{"compound": "CeCdV2O8", "space_group": "I-4m2", "method": "r2SCAN", "mean atomic volume [Å³ per atom]": 13.5}
{"compound": "Ca2Rh2ZnSn3", "space_group": "Cm", "method": "r2SCAN", "bulk modulus B_0 [GPa]": 70}
{"compound": "Ca2Au4Zn3Al", "space_group": "P-4m2", "method": "r2SCAN", "abs(C_Q) for Al [MHz]": 2.25, "Al NQR frequency ν_NQR (highest line) [MHz]": 0.675}
{"compound": "YIG garnet", "method": "r2SCAN+U", "modulus of rigidity (G) [GPa]": 76.5, "modulus of elasticity in tension [GPa]": 199, "transverse contraction ratio": 0.30, "volumetric mass density [g cm⁻³]": 5.15, "bulk modulus of elasticity [GPa]": 165, "elastic anisotropy index Aᵁ": 0.00, "observed": "shear modulus 78.1 GPa (garnet, 296 K, Hill average of single-crystal stiffnesses), Young's modulus 206 GPa, Poisson's ratio 0.29, density 5.17 g/cm³ (ceramic, X-ray density, X-ray diffraction), bulk modulus 163.1 GPa (garnet, single crystal, 298 K, from single-crystal stiffnesses)"}
{"compound": "AgMn2InSe4", "space_group": "I-42m", "method": "r2SCAN+rVV10", "ΔE_f [eV/atom]": -0.70}
{"compound": "GdMoO4F", "space_group": "P2_1/c", "method": "r2SCAN shifted to the HSE06 gap", "refractive index in the long-wavelength limit": 1.96, "high-frequency dielectric constant": 3.85, "n at 589 nm": 2.01, "long-wavelength birefringence": 0.061, "birefringence value (Δn) at λ = 589 nm": 0.067, "constringence": 31}
{"compound": "BaCaAu2", "space_group": "Amm2", "method": "r2SCAN", "reflection dip wavelength λ_dip [nm]": 520, "reflectance at the dip minimum [%]": 31}
{"compound": "Rb4Ce3PaS8", "space_group": "R-3m", "method": "r2SCAN+rVV10", "cerium site moment [μ_B]": 1.06, "protactinium site moment [μ_B]": 1.17}